Calculated properties

Cr3MnTe4 (No. 10)
functional: LDA
net moment: 1.73 μB/atom

YNi2Si2 (No. 139)
functional: WC
computed band gap: 0.00 eV

Fe2CoNi (No. 225)
functional: EAM (force field)
lowest optical phonon at the zone centre (negative if imaginary): 214.0 cm⁻¹

In2Al3Sb5 (No. 160)
functional: GGA-PBE
computed smallest direct gap: 0.392 eV

LuIn3 (No. 221)
functional: MACE-MPA-0 (machine-learned potential)
remark: without LO-TO splitting
top optical phonon: 126 cm-1

VMnB8 (No. 10)
functional: PET-OMat-S (machine-learned potential)
energy of formation: -0.28 eV/atom

HfZrTa2Se8 (No. 10)
functional: LDA
density of states within about 0.4 eV of the Fermi level: 0.378 states/eV per atom

CdAl2SnO6 (P-6m2), at 9 GPa
functional: GGA-PBE
volume: 11.8 Å³/atom

ZnGeN2 (No. 187), same cell size and shape as ZnSiN2
functional: GGA-PBE
remark: doubtful
density of states within about 0.2 eV of the Fermi level: 0.168 states/eV per atom

NiO, sheet, same cell size and shape as SnO
functional: HSEsol
net moment: 0.00 μB/atom

PdAu3Sn (No. 156), -1.5% isotropic strain within the (0001) plane
functional: revTPSS
density of states within about 0.2 eV of the Fermi level: 0.434 states/eV per atom

ZnSiN2 (No. 160), same cell size and shape as ZnGeN2
functional: GGA-PBE
remark: without LO-TO splitting
top optical phonon: 904 cm-1

ZrHfO4 (No. 59), same cell size and shape as ZrTiO4
functional: revTPSS
remark: doubtful
hole mass (harmonic mean over directions): 1.125 m_e

beta-quartz SiO2, -3% isotropic strain within the (10-10) plane
functional: MACE-MPA-0 (machine-learned potential)
remark: without LO-TO splitting
top optical phonon: 1208 cm-1
observed: unstrained SiO2 (P42/mnm): highest zone-centre phonon 966.2 cm⁻¹ (Raman)

TiTa2NbO8 (No. 47)
functional: GGA-PBE
energy of formation: -2.71 eV/atom

Ba2MnF6 (Cmce)
functional: PBE+U
largest spin moment on one atom: 4.660 μB